{"formula": "trigonal ordered In0.5Al0.5N", "sg": "P3m1, No. 156", "case": "uniaxial strain ε = -0.8% along [1-100]", "xc": "r²SCAN", "average volume per atom [Å^3/atom]": 12.9}
{"formula": "Be2Mg2Se3Te", "sg": "R3m", "xc": "N12", "average volume per atom [Å^3/atom]": 22.6}
{"formula": "Nb4B2SnTe", "sg": "P-6m2", "case": "+1.2% uniaxial strain along [11-20]", "xc": "r²SCAN", "average volume per atom [Å^3/atom]": 16.8}
{"formula": "chalcopyrite ZnSnAs2", "case": "uniaxial strain ε = -0.8% along [001]", "xc": "vdW-DF2", "average volume per atom [Å^3/atom]": 28.8, "experimental value": "unstrained ZnSnAs2 (I-42d): volume 25.04 Å³/atom (diffraction)"}
{"formula": "Cs2NaZnF6", "sg": "Fm-3m", "xc": "vdW-DF-C09", "average volume per atom [Å^3/atom]": 16.3}
{"formula": "monoclinic Y3AlGeO8", "sg": "Cm, No. 8", "xc": "GGA-PBEsol", "average volume per atom [Å^3/atom]": 12.9}
{"formula": "trigonal Zn3N2", "sg": "P-3m1, No. 164", "xc": "HSE06", "average volume per atom [Å^3/atom]": 11.0}
{"formula": "hexagonal PCl3", "sg": "P6_3, No. 173", "case": "at 0.5 GPa", "xc": "rVV10", "average volume per atom [Å^3/atom]": 26.9}
{"formula": "Rb2NaIrO6", "sg": "Fm-3m", "xc": "GGA-PBEsol", "average volume per atom [Å^3/atom]": 15.0}
{"formula": "rhombohedral RbReCl6", "sg": "R-3, No. 148", "case": "ε_biax = -0.5% in the (10-10) plane", "xc": "GGA-PBEsol", "average volume per atom [Å^3/atom]": 26.1}
{"formula": "hexagonal ScMoSnN", "sg": "P-6m2, No. 187", "xc": "r²SCAN", "average volume per atom [Å^3/atom]": 15.5}
{"formula": "rhombohedral AgTaCl6", "sg": "R-3, No. 148", "xc": "r²SCAN", "average volume per atom [Å^3/atom]": 25.1}
{"formula": "tetragonal Ti5AgAl4", "sg": "P4/mmm, No. 123", "xc": "GGA-PBEsol", "average volume per atom [Å^3/atom]": 15.9}
{"formula": "hexagonal LiLuZn", "sg": "P-62m, No. 189", "xc": "HSE06", "average volume per atom [Å^3/atom]": 20.8}
{"formula": "tetragonal ZrV3P2", "sg": "I4mm, No. 107", "xc": "HSE06", "average volume per atom [Å^3/atom]": 14.0}
{"formula": "SiP", "sg": "C2/m", "case": "-1.5% uniaxial strain along [010]", "xc": "rVV10", "average volume per atom [Å^3/atom]": 20.8, "experimental value": "unstrained SiP (Cmc21): volume 20.64 Å³/atom (293 K, diffraction)"}
{"formula": "trigonal Bi4Sb2S3", "sg": "P-3m1, No. 164", "xc": "r²SCAN+rVV10", "average volume per atom [Å^3/atom]": 28.5}
{"formula": "monoclinic TiTa", "sg": "P2_1/m, No. 11", "xc": "r²SCAN", "average volume per atom [Å^3/atom]": 17.6}
{"formula": "tetragonal NbTiGe", "sg": "I4/mmm, No. 139", "xc": "r²SCAN+rVV10", "average volume per atom [Å^3/atom]": 16.2}
{"formula": "triclinic Hf3Se3S2Te", "sg": "P1, No. 1", "xc": "PET-OMat-S+D3(BJ) (machine-learned potential)", "average volume per atom [Å^3/atom]": 24.5}
{"formula": "chalcopyrite CuGaTe2", "sg": "I-42d, No. 122", "case": "uniaxial strain ε = -1.5% along [110]", "xc": "PBEsol+D3(BJ)", "average volume per atom [Å^3/atom]": 25.7}
{"formula": "tetragonal BaLuTe2", "sg": "P4/mmm, No. 123", "xc": "MACE-MPA-0 (machine-learned potential)", "average volume per atom [Å^3/atom]": 35.8}
{"formula": "Nb2MoRu4Ag", "sg": "P4/mmm", "xc": "r²SCAN", "average volume per atom [Å^3/atom]": 15.3}
{"formula": "rhombohedral KSr2O6I", "sg": "R-3, No. 148", "case": "ε_biax = -1.5% in the (11-20) plane", "xc": "LDA", "remark": "doubtful: the cells may differ in a second way, such as a distortion that only some of them made, so their differences needn't come from the stated change", "average volume per atom [Å^3/atom]": 14.6}
{"formula": "rhombohedral CdInPSe", "sg": "R3m, No. 160", "xc": "AM05", "average volume per atom [Å^3/atom]": 27.0}
{"formula": "Sr4Ir4AlSnSi2", "sg": "I4mm", "xc": "MACE-MPA-0 (machine-learned potential)", "average volume per atom [Å^3/atom]": 24.6}
{"formula": "antifluorite Li2O", "case": "uniaxial strain ε = +4.5% along [001]", "xc": "GGA-PBEsol", "average volume per atom [Å^3/atom]": 8.3, "experimental value": "unstrained Li2O (Fm-3m): volume 8.19 Å³/atom (diffraction)"}
{"formula": "rhombohedral RbCrS2", "sg": "R3m, No. 160", "case": "ε_biax = -1% in the (10-10) plane", "xc": "HSE06", "average volume per atom [Å^3/atom]": 21.3}
{"formula": "trigonal TiMoS3Se", "sg": "P3m1, No. 156", "xc": "rVV10", "average volume per atom [Å^3/atom]": 19.7}
{"formula": "hexagonal Al2LaZn3", "sg": "P6/mmm, No. 191", "xc": "LDA", "average volume per atom [Å^3/atom]": 17.6}
{"formula": "rock-salt InN", "case": "uniaxial strain ε = -0.5% along [111]", "xc": "HSE06", "average volume per atom [Å^3/atom]": 12.4, "experimental value": "unstrained InN (P63mc): volume 15.39 Å³/atom (diffraction)"}
{"formula": "rhombohedral ordered Cd0.6Zn0.4S", "sg": "R3m, No. 160", "xc": "LDA", "average volume per atom [Å^3/atom]": 22.0}